DFT results

According to r2SCAN+rVV10, tetragonal MoWS6 (space group P4cc, no. 103) has a calculated Eg of 1.30 eV. According to DFT-PBEsol, tetragonal BaZnIn3 (space group I4mm, no. 107) has a ΔHf of -0.39 eV atom⁻¹. According to SevenNet-0 (machine-learned potential), orthorhombic CsMgAgS2 (space group Cmme, no. 67) has a ΔHf of -1.01 eV atom⁻¹. According to DFT-PBEsol, Nb2AlN (space group R-3m) (remark: without LO-TO splitting) has a highest phonon wavenumber at q = 0 (without LO–TO splitting) of 598 1/cm. At the DFT (LDA) level, monoclinic ScAlB2N4 (space group Pm, no. 6) shows a hole effective mass (harmonic mean over directions) of 1.228 m₀. At the DFT-HSE06 level, GaAl2BN4 (space group I-4) (at 9 GPa) shows a calculated lowest direct band-gap energy E_dir of 4.388 eV. At the HSEsol level, HfNbC2 (space group R-3m) (+1% biaxial strain in the (11-20) plane) (remark: doubtful: the average over energy may be far from the value at the Fermi level itself, and can even change the other way) shows a DOS within ~0.2 eV of EF of 0.275 states/eV per atom. According to TASK, Li2RbPSe2S2 (space group Fmm2) has an electron effective mass of 0.72 m₀. According to vdW-DF-cx, Ag2ZnTiS2Te2 (space group Fmm2) has a calculated Eg of 0.00 eV. According to PET-OMAD-S (machine-learned potential), rhombohedral Hf2GaC (space group R3m, no. 160) has an elastic Debye temperature θD of 351.9 K. According to DFT-HSE06, orthorhombic Cu5Ga (space group Cmmm, no. 65) (-1% (001) biaxial strain) (remark: without LO-TO splitting) has a highest phonon wavenumber at q = 0 (without LO–TO splitting) of 221 1/cm. According to B3LYP, tetragonal GdOF (space group P4/nmm, no. 129) has a calculated Eg of 4.30 eV. At the optB88-vdW level, rhombohedral CaTiO3 (space group R3c, no. 161) shows a cell volume per atom of 11.5 A^3/atom. As measured, CaTiO3 (Pnma) has a volume of 11.17 Å³/atom (diffraction). At the DFT-PBEsol level, monoclinic Ta2VCrCo2 (space group C2/m, no. 12) shows a B0 of 254 GPa. At the DFT-HSE06 level, tetragonal TiAlC2 (space group P4/mmm, no. 123) shows a DOS within ~0.2 eV of EF of 0.382 states/eV per atom and a mean Fermi speed of 5.793 10⁵ m/s. According to DFT-PBEsol, monoclinic CuNiO2 (space group C2/m, no. 12) (+1% (001) biaxial strain, out-of-plane dimension fixed) has a calculated Eg of 0.00 eV. In experiments on CuNiO2 (phase not stated), the band gap is 2.4 eV (sol-gel film on p-Si). At the DFT-r2SCAN level, orthorhombic Rb2NaAgTiS4 (space group C222, no. 21) (at the lattice parameters of Rb2NaAgTiSe4) shows an average nearest-neighbor distance ⟨dNN⟩ of 2.670 Å and a mean distance d_avg of the 3 nearest atoms from the S site of 2.564 Å. According to DFT-r2SCAN, scheelite-type CaMoO4 (space group I41/a) (-1% biaxial strain in the (001) plane) has a (001) out-of-plane strain of 0.781 %. According to DFT-r2SCAN, CaMgSi2N4 (space group I-4) has a mass per unit volume of 3.250 g/cm^3, an average nearest-neighbor distance ⟨dNN⟩ of 1.876 Å, an a-axis length of 4.972 Å, a c lattice constant of 7.301 Å and a mean distance d_avg of the 4 nearest atoms from the Mg site of 2.200 Å. At the DFT-PBEsol level, tetragonal PtS (space group P4_2/m, no. 84) (-1.5% (001) biaxial strain) shows a calculated lowest direct band-gap energy E_dir of 0.304 eV. Experimentally, PtS (tetragonal, B17, P42/mmc) has a band gap of 0.64 eV (polycrystal, thermal gap, p-type). According to rVV10, monoclinic WPtS2Se2 (space group C2/m, no. 12) has a B0 of 47 GPa. According to PET-OMAD-S (machine-learned potential), trigonal SrMgCu2Si2 (space group P-3m1, no. 164) has a cell volume per atom of 17.9 A^3/atom. According to DFT-r2SCAN, Cs4TeSe (space group P4/mmm) has a lowest optical phonon frequency at Γ (imaginary shown as negative) of 36.86 1/cm. According to DFT-HSE06, rhombohedral Ag3AuSe2 (space group R32, no. 155) (-2% [11-20] uniaxial strain) has a calculated Eg of 0.60 eV. Experimentally, unstrained Ag3AuSe2 (I4132) has a band gap of 0.9 eV (powder, diffuse reflectance).